Formula  Functional  Atomic volume [Å^3/atom]  expt.
perovskite samarium chromite  vdW-DF2  12.2  SmCrO3 (Pm-3m): volume = 11.50 Å³/atom (diffraction)